cubic Laves phase HfZn2: calculated and measured properties

Debye temperature
- calculated, MS2: 330 K
- calculated, r2SCAN: 332.2 K
- calculated, BLYP: 270 K
- calculated, PBE: 305.3 K
- calculated, PBE+D3: 329 K
- calculated, PBEsol: 321.8 K
- calculated, revTPSS: 337 K
- calculated, r2SCAN+D4: 355 K
- calculated, vdW-DF3-opt2: 314 K
- calculated, HSE06: 348 K
- calculated, BEEF-vdW: 309 K
- calculated, AM05: 330 K
- calculated, CHGNet 0.3.0 (machine-learned potential): 179.9 K
- calculated, LAK: 352 K
- experiment: 289 K (cubic Laves, MgCu2 type, calorimetric, low-temperature heat capacity)

Volume
- calculated, revPBE: 16.91 Å³/atom
- calculated, vdW-DF2: 17.7 Å³/atom
- calculated, r2SCAN: 16.09 Å³/atom
- calculated, r2SCANh: 16.22 Å³/atom
- calculated, vdW-DF-cx: 15.72 Å³/atom
- calculated, r2SCAN+D3: 15.83 Å³/atom
- calculated, LDA: 14.91 Å³/atom
- calculated, PBEsol: 15.76 Å³/atom
- calculated, PBE0: 16.53 Å³/atom
- calculated, CHGNet 0.3.0 (machine-learned potential): 16.6 Å³/atom
- calculated, MACE-MPA-0 (machine-learned potential): 16.43 Å³/atom
- calculated, HSE06: 16.64 Å³/atom
- calculated, rev-vdW-DF2: 16.11 Å³/atom
- calculated, PBE: 16.53 Å³/atom
- experiment: 16.34 Å³/atom (diffraction)

Lattice constant a
- calculated, vdW-DF-cx: 7.242 Å
- calculated, PBE0: 7.347 Å
- calculated, HSE06+D3: 7.23 Å
- calculated, rVV10: 7.371 Å
- calculated, RPBE: 7.426 Å
- calculated, HSE06: 7.364 Å
- calculated, PBE: 7.346 Å
- calculated, r2SCAN+rVV10: 7.257 Å
- calculated, optB88-vdW: 7.318 Å
- calculated, MS2: 7.212 Å
- calculated, r2SCAN: 7.282 Å
- calculated, LDA: 7.143 Å
- calculated, PBEsol: 7.232 Å
- calculated, vdW-DF3-opt2: 7.275 Å
- experiment: 7.32 Å (experimental value quoted from Drašner and Blažina)

Band gap
- calculated, PBE: 0.00 eV
- calculated, LDA: 0.00 eV
- calculated, PW91: 0.00 eV
- calculated, r2SCAN+rVV10: 0.00 eV
- calculated, vdW-DF-cx: 0.00 eV
- calculated, RPBE: 0.00 eV
- calculated, vdW-DF-C09: 0.00 eV
- calculated, revPBE: 0.00 eV
- calculated, PBEsol: 0.00 eV
- calculated, r2SCAN+SOC: 0.00 eV
- calculated, LDA+SOC: 0.00 eV
- calculated, AM05: 0.00 eV
- calculated, vdW-DF2: 0.00 eV
- calculated, r2SCAN: 0.00 eV
- experiment: 0 eV (cubic Laves, MgCu2 type, a metal, no gap)